DFT results

PET-OMAD-S (machine-learned potential) predicts that InAl3N2Sb2 (Cmm2) has a volume of 19.3 Å³/atom.

DFT (PBEsol) predicts that Ti$_4$PtNiAl$_6$ (No. 44) (biaxially strained by -0.5% in the (001) plane) has a volume of 14.8 Å³/atom.

MACE-MPA-0 (machine-learned potential) predicts that Ag$_2$CuAl$_4$ (No. 160) (biaxially strained by -1% in the (0001) plane) has an energy relative to the unstrained cell of 1.371 meV/atom and a mean in-plane stress, positive in tension of -1.425 GPa.

MS1 gives NaScTe$_2$ (No. 166) a hole mass (harmonic mean over directions) of 0.318 m_e.

hybrid DFT (HSE06) gives Fe$_5$Pb (No. 123) (spins antiparallel between neighbouring (110) planes) (remark: doubtful: it includes the strain energy of another functional's geometry) an energy relative to the ferromagnetic start of 437.4 meV per Fe atom.

PET-OMat-S (machine-learned potential) predicts that InNi4Ga3 (R-3m) has a volume of 13.3 Å³/atom.

SevenNet-l3i5 (machine-learned potential) gives Au$_6$In$_2$Ge (No. 12) a volume of 19.6 Å³/atom.

rVV10 predicts that C$_6$H$_6$S$_4$ (No. 4) has a formation energy of 0.02 eV/atom.

DFT (PBEsol) gives Hf$_3$Pt$_2$NiSi$_3$ (No. 156) a bulk modulus of 172 GPa.

DFT-LDA gives CdZr$_3$O (No. 63) a density of states within about 0.2 eV of the Fermi level of 0.711 states/eV per atom.

DD-RSH-CAM predicts that C4Br4S3 (P-1) (on the lattice of C4Cl4S3) has a theoretical band gap of 2.43 eV.

MACE-MPA-0 (machine-learned potential) gives AlZrSc$_5$Sn (No. 38) a volume of 22.1 Å³/atom.

PBE0 gives Ag$_2$Li$_2$TiS$_4$ (No. 121) (-1% [001] uniaxial strain) a theoretical band gap of 3.62 eV.

DFT (r2SCAN) predicts that KYbBr$_3$ (No. 221) (biaxially strained by -0.75% in the (111) plane) (remark: 4f levels left out) has a theoretical smallest direct gap of 4.922 eV.

DFT (PBEsol) gives Sc$_2$Mn$_4$SiGeC$_2$ (No. 38) (shear strain of +2.25% between the [100] and [001] directions) a density of states within about 0.2 eV of the Fermi level of 0.636 states/eV per atom, a spin polarisation near the Fermi level of 1.94 %, a largest spin moment on one atom of 1.078 μB, an energy relative to the unstrained cell of 1.483 meV/atom and a shear stress of 1.679 GPa.

hybrid DFT (HSE06) predicts that hexagonal LiO (P63/mmc) (-4.5% biaxial strain in the (10-10) plane) has an electron effective mass of 0.95 m_e.

revTPSS predicts that ZnTe (No. 194) (at 4 GPa) has a theoretical band gap of 0.00 eV. Experimentally, ZnTe (F-43m) at ambient pressure has a band gap of 2.26 eV.

MN15-L predicts that Mo$_2$CrPtN (No. 123) (remark: doubtful) has a density of states within about 0.2 eV of the Fermi level of 0.703 states/eV per atom, a spin polarisation near the Fermi level of 10.79 % and a largest spin moment on one atom of 2.929 μB.

PET-OMat-S (machine-learned potential) gives Ti$_2$PdNiSi$_4$ (No. 6) a volume of 13.8 Å³/atom.

DFT-LDA gives In3Al3P4As2 (P3m1) a theoretical smallest direct gap of 0.753 eV.

DFT (PBEsol) gives Nb3Mo3SnGe (R3) a theoretical band gap of 0.00 eV.

DFT (PBEsol) predicts that NbAu (No. 62) has a density of 13.90 g/cm³, a mean distance to the nearest neighbour of 2.724 Å, a lattice constant a of 10.88 Å, a lattice constant b of 4.522 Å, a lattice constant c of 5.631 Å and a mean distance from the Au site to its first shell of neighbours of 2.921 Å.

DFT (r2SCAN) gives BaCr$_2$O$_4$ (No. 74) (remark: not the ground state) a magnetic moment of 0.00 μB/atom.

PET-MAD-S 1.6 (machine-learned potential) gives IrIn$_2$ (No. 70) (+3% (001) biaxial strain, out-of-plane dimension fixed) an energy relative to the unstrained cell of 27.22 meV/atom and a mean in-plane stress, positive in tension of 6.813 GPa.